Computed values

According to MACE-MPA-0 (machine-learned potential), Nb2TiVS8 (Cm) has a volume per atom of 22.1 Å³/atom. Experimentally, HfS0.5Se1.5 (alloy, P-3m1) has a band gap of 1.35 eV (300 K, optical absorption edge). According to GW (G0W0 from PBE), ordered HfS0.5Se1.5 (P3m1) has a theoretical bandgap of 0.99 eV.